Simulation summary

According to GFN1-xTB (tight binding), cubic indium phosphide in No. 216 (-2% uniaxial strain along [110]) has a V/N of 26.5 Å³/atom. When unstrained InP (F-43m) is measured, the volume is 25.41 Å³/atom (diffraction).
According to MACE-MPA-0 (machine-learned potential), LiBSe2 in No. 156 (+3% biaxial strain in the (0001) plane) has a V/N of 19.6 Å³/atom.
At the PBEsol level, MgZnTe2 in No. 166 shows a V/N of 24.3 Å³/atom.
According to r2SCAN, barium hexafluorostannate in No. 10 has a V/N of 16.2 Å³/atom.
According to revPBE, Li3In in Fm-3m has a V/N of 19.1 Å³/atom.
According to PBEsol, InGaO3 in R32 has a V/N of 11.2 Å³/atom. Measurements on InGaO3 (P63/mmc) find a volume of 11.42 Å³/atom (diffraction).
According to PBEsol, tetragonal perovskite SZO has a V/N of 13.7 Å³/atom. When SrZrO3 (Pnma) is measured, the volume is 13.79 Å³/atom (diffraction).
According to LDA, MnFePtNi in No. 65 (at 1.5 GPa) has a V/N of 11.5 Å³/atom.
At the r2SCAN level, Sr2HfPbO6 in Fm-3m shows a V/N of 14.5 Å³/atom.
According to PBEsol, In3Ga2As2Sb3 in No. 8 (+0.75% uniaxial strain along [100]) has a V/N of 29.5 Å³/atom.
According to PBE+U, La2CdVO6 in P21/c has a V/N of 13.7 Å³/atom.
At the PET-OMAD-S (machine-learned potential) level, Mo3Sb2 in No. 166 (at 3 GPa) shows a V/N of 18.7 Å³/atom.
At the PET-OMat-S (machine-learned potential) level, Ba2ZrTiO6 in No. 123 shows a V/N of 14.2 Å³/atom.
According to PBE, proustite silver thioarsenite has a V/N of 22.8 Å³/atom. In experiments on it, the volume is 21.03 Å³/atom (300 K, diffraction).
At the PET-OMAD-S (machine-learned potential) level, rhombohedral Al4C3 in R-3m (+1% uniaxial strain along [0001]) shows a V/N of 11.6 Å³/atom. When unstrained Al4C3 (R-3m) is measured, the volume is 11.42 Å³/atom (diffraction).
At the EAM (force field) level, Pt2AuAg in P2/m (+0.75% biaxial strain in the (001) plane) shows a V/N of 15.7 Å³/atom.